formula, space group, system, theory, remark, result, lab value
CuFeSb, -, "(11-20) film, about 8 Å thick, with Ag for the outermost Cu", HSE06, -, net magnetization 1.00 Bohr magnetons per atom, -
FeCo3, P-3m1, -, r2SCAN, -, mean density of states in a window of roughly ±0.4 eV centred on EF 0.882 states/eV per atom; DOS spin polarization near EF -71.40 %; largest atomic spin magnetic moment 2.591 μB, -
ZnMn3O7, R-3, "neutral Mn-on-Zn antisite, 44-atom cell", r2SCAN, not the ground state, average outward breathing displacement of the defect's nearest neighbours 0.025 Å; maximum host-atom displacement 0.066 Å, -
SnZnSe2, Pmmn, "neutral tin antisite on the zinc site (SnZn), 32-atom cell", HISS, -, calculated width of the largest electronic gap close to EF 0.829 eV; calculated energy of the lowest unoccupied state relative to the highest occupied state 0.829 eV, -
MnAu4Ag, P4/mmm, "(101)-oriented surface, 12.5 Å film", BEEF-vdW, not the ground state; doubtful, DOS spin polarization near EF -18.40 %, -
r-boron nitride, R3m, "nitrogen-site silicon (SiN), 1 in 32", rVV10, -, total magnetic moment per cell 1 μB; largest atomic spin magnetic moment 0.175 μB, -
Cs2LiIrBr6, P-3m1, "(11-20)-oriented surface, 7.4 Å film", LDA, -, calculated smallest direct gap 1.751 eV, -
ZnGa2S2Te2, P1, "neutral gallium antisite on the zinc site (GaZn), 35-atom cell, from the pure elements", r²SCAN+rVV10+SOC, doubtful: it includes the strain energy of another functional's geometry, formation enthalpy 1.42 eV, -
La3SmN4, Pm-3m, -, HSE06, "doubtful: the run may have ended in a false, metastable or unconverged electronic or spin state", K0 112 GPa, -
Ga5Al3N6As2, P3m1, "neutral As-on-Ga antisite (site 5 of 5), 48-atom cell", r2SCAN, -, mean density of states in a window of roughly ±0.4 eV centred on EF 0.077 states/eV per atom, -
Co2Ni7, P-31m, -, PBEsol, without LO-TO splitting, maximum zone-center phonon frequency (no LO-TO splitting) 283 cm⁻¹, -
ordered Li0.5Na0.5PbBr2Cl, P1, -, PET-OMat-S+D3(BJ) (machine-learned potential), -, V/N 29.1 A^3/atom, -
Mg2HfSnO6, R3, "neutral hafnium vacancy (VHf), 40-atom cell", PBEsol, -, total magnetic moment per cell 4 μB; largest atomic spin magnetic moment 0.585 μB, -
FeGeOSe, Pca21, "ultrathin sheet, 2 layers", vdW-DF-cx, not the ground state, net magnetization 1.00 Bohr magnetons per atom, -
Sr2CoAuN, P4/mmm, "neutral Co-on-Au antisite, 30-atom cell", HSE06, doubtful, total magnetic moment per cell 1.758 μB; largest atomic spin magnetic moment 1.927 μB, -
Ti2As, Pnma, "arsenic-site tin (SnAs), 1 in 8", optB88-vdW, -, mean density of states in a window of roughly ±0.4 eV centred on EF 0.913 states/eV per atom, -
Ta5TiC5Si, Cm, "neutral H interstitial, 36-atom cell, from the pure elements", PBEsol, -, formation enthalpy 0.21 eV, -
ScSeS, P-1, -, LDA, -, directionally averaged hole effective mass (harmonic mean) 0.357 m_0, -
CdGa4O7, C2/c, "gallium-site silicon (SiGa) (site 2 of 2), 1 in 8", HSE06, doubtful: it includes the strain energy of another functional's geometry, ΔE_sub -1.08 eV, -
AlB2-type vanadium diboride, -, "boron-site chlorine (Cl_{B}), 1 in 16", GAM, doubtful: it relaxed to a cell whose proportions differ from the given one's by over 8%, ΔE_sub 11.39 eV, -
Cd2HgTe3, Pmn21, "(100)-oriented surface, 4.6 Å film", HSE06, -, E_vac − E_VBM 5.71 eV, -
MnAu8Cu2, C2/m, "(110)-oriented surface, 7.7 Å film", r2SCAN, -, specific surface energy 1.24 J m⁻², -
CoNi2Cu3Al6, Cmmm, "aluminum-site cadmium (CdAl) (8-fold site), 8.33% Cd", AM05, doubtful: the smearing may have much effect on the result, total magnetic moment per cell 0.000 μB; largest atomic spin magnetic moment 0.000 μB, -
strontium aluminum niobate (Sr2AlNbO6), Fm-3m, "niobium-site gallium (GaNb), 1 in 4", LC-ωPBE, "doubtful: the run may have ended in a false, metastable or unconverged electronic or spin state", calculated width of the largest electronic gap close to EF 6.274 eV; calculated energy of the lowest unoccupied state relative to the highest occupied state 0.000 eV; total magnetic moment per cell 0.500 μB; largest atomic spin magnetic moment 0.049 μB, -
ordered Cd0.5Zn0.5Se0.5Te0.5, Cc, -, BEEF-vdW, -, calculated width of the largest electronic gap close to EF 0.824 eV; calculated energy of the lowest unoccupied state relative to the highest occupied state 0.824 eV, -
Hf4CuZn3, P4/mmm, "neutral Zn vacancy (site 2 of 2), 32-atom cell, from the pure elements", HSE06, doubtful: it includes the strain energy of another functional's geometry, formation enthalpy 1.90 eV, -
Ti9In3O2, P-3m1, "titanium-site zirconium (ZrTi) (13-fold site), 1 in 18", mBEEF, -, mean density of states in a window of roughly ±0.4 eV centred on EF 0.949 states/eV per atom, -
beta-GaSe, P63/mmc, "V substituting for Ga, 1 in 16", r²SCAN+D3(BJ), -, a-axis length 3.764 Å; c-axis length 16.09 Å; ⟨d⟩ from the doped site to its 4 NNs 2.459 Å; relative change in mean atomic volume 0.269 %, -
Ni2CuAgInSn, Amm2, -, r2SCAN, -, mean Sn–neighbor distance (6 nearest neighbors) 2.600 Å, -
VNbO4, C2/c, "(110) surface, 8.8 Å film", r²SCAN+D3(BJ)-ATM, -, net magnetization 0.33 Bohr magnetons per atom, -
CdZn4O5, Imm2, "N substituting for O (next to 2 Cd and 2 Zn), 1 in 15", optB88-vdW, -, total magnetic moment per cell 1 μB; largest atomic spin magnetic moment 0.658 μB, -
A15 Mo3Si, Pm-3n, -, PET-OMat-S (machine-learned potential), -, V/N 14.7 A^3/atom, volume 14.61 Å³/atom (diffraction)